| Compound | Space group | Method | Remark | Result | measured |
|---|---|---|---|---|---|
| tetragonal Cs2AuAsI6 | #123 | MACE-MPA-0 (machine-learned potential) | - | G_H 8.43 GPa; aggregate Young's modulus Y (VRH) 21.51 GPa; c11 50.29 GPa; c12 13.79 GPa; c13 7.78 GPa; c33 14.02 GPa | - |
| rhombohedral TiSiC2 | #160 | MACE-MPA-0 (machine-learned potential) | - | G_H 59.38 GPa; aggregate Young's modulus Y (VRH) 158.4 GPa; c11 285.9 GPa; c12 155.3 GPa; c13 85.39 GPa; c33 230.0 GPa | - |
| tetragonal BaNi2PAs | #99 | MACE-MPA-0 (machine-learned potential) | - | G_H 41.09 GPa; aggregate Young's modulus Y (VRH) 105.6 GPa; c11 154.3 GPa; c12 24.15 GPa; c13 62.38 GPa; c33 132.0 GPa | - |
| hexagonal Co2AlNi | #187 | MACE-MPA-0 (machine-learned potential) | - | G_H 79.82 GPa; aggregate Young's modulus Y (VRH) 207.8 GPa; c11 270.4 GPa; c12 127.0 GPa; c13 106.2 GPa; c33 357.8 GPa | - |
| rhombohedral LiBiO3 (lithium bismuthate) | #167 | PBEsol | - | G_H 64.22 GPa; aggregate Young's modulus Y (VRH) 162.6 GPa; c11 206.5 GPa; c12 76.25 GPa; c13 79.23 GPa | - |
| In3GaSb4 | P-43m | PBE | doubtful | G_H 17.70 GPa; aggregate Young's modulus Y (VRH) 46.07 GPa; c11 55.57 GPa; c12 30.19 GPa; c44 22.12 GPa; Poisson's ratio from the Hill-averaged bulk and shear moduli 0.301 | - |
| trigonal CoPdNi | #156 | EAM (force field) | - | G_H 55.82 GPa; aggregate Young's modulus Y (VRH) 150.1 GPa; c11 254.7 GPa; c12 122.7 GPa; c13 104.6 GPa; c33 268.8 GPa | - |
| LiLaSn2O6 | Fm-3m | MACE-MPA-0+D3(BJ) (machine-learned potential) | - | G_H 84.83 GPa; aggregate Young's modulus Y (VRH) 216.6 GPa; c11 310.4 GPa; c12 87.00 GPa; c44 70.47 GPa; Poisson's ratio from the Hill-averaged bulk and shear moduli 0.277 | - |
| orthorhombic Al5NP3As | #44 | PBEsol | - | G_H 48.39 GPa; aggregate Young's modulus Y (VRH) 124.1 GPa; Poisson's ratio from the Hill-averaged bulk and shear moduli 0.283; empirically estimated Vickers hardness 7.306 GPa; aggregate compressional wave velocity V_P 7.455 km/s | - |
| zinc-blende indium(III) antimonide | - | PET-OMat-S (machine-learned potential) | - | G_H 16.37 GPa; aggregate Young's modulus Y (VRH) 42.89 GPa; c11 50.18 GPa; c12 31.24 GPa; c44 23.62 GPa; Poisson's ratio from the Hill-averaged bulk and shear moduli 0.310 | shear modulus = 23 GPa (isotropic average), Young's modulus = 61.9 GPa (zincblende, isotropic polycrystal average), C11 = 66.69 GPa (300 K, ultrasound), C12 = 35.31 GPa, C44 = 30.2 GPa (cubic, single crystal, 298 K), Poisson's ratio = 0.298 (isotropic average of measured elastic constants) |
| tetragonal GeHgSTe | #123 | PET-MAD-S 1.6 (machine-learned potential) | - | G_H 30.30 GPa; aggregate Young's modulus Y (VRH) 77.93 GPa; c11 113.9 GPa; c12 59.68 GPa; c13 28.88 GPa; c33 94.12 GPa | - |
| monoclinic Hf2TiCN2 | #6 | PET-MAD-S 1.6 (machine-learned potential) | - | G_H 161.4 GPa; aggregate Young's modulus Y (VRH) 392.6 GPa; Poisson's ratio from the Hill-averaged bulk and shear moduli 0.216; aggregate compressional wave velocity V_P 6.383 km/s; v_t (polycrystal) 3.841 km/s; Debye temperature from elastic constants 564.4 K | - |
| tetragonal ordered Zn0.2Hg0.8S | #119 | Stillinger-Weber (force field) | - | G_H 21.82 GPa; aggregate Young's modulus Y (VRH) 59.45 GPa; c11 112.2 GPa; c12 48.00 GPa; c13 58.38 GPa; c33 94.96 GPa | - |
| orthorhombic BaCaAg2Si2 | #25 | PET-MAD-S 1.6 (machine-learned potential) | - | G_H 20.55 GPa; aggregate Young's modulus Y (VRH) 54.34 GPa | - |
| cubic tungsten carbide | - | PET-MAD-S 1.6 (machine-learned potential) | - | G_H 125.2 GPa; aggregate Young's modulus Y (VRH) 334.1 GPa; c11 726.1 GPa; c12 143.2 GPa; c44 65.21 GPa; Poisson's ratio from the Hill-averaged bulk and shear moduli 0.335 | WC (P-6m2): shear modulus = 304 GPa (polycrystal, ultrasonic velocities to 14 GPa); WC (hexagonal, P-6m2): Poisson's ratio = 0.22; WC (phase not stated): Young's modulus = 697 GPa (ceramic, hot-pressed, W2C second phase present, pulse-echo ultrasound) |
| cubic Zr3N4 (zirconium(IV) nitride) | #220 | SevenNet-l3i5 (machine-learned potential) | - | G_H 27.02 GPa; aggregate Young's modulus Y (VRH) 76.03 GPa; c11 158.2 GPa; c12 125.2 GPa; c44 37.62 GPa | Zr3N4 (Pnma): Young's modulus = 171.5 GPa (film, mean of five paired hardness and modulus readings) |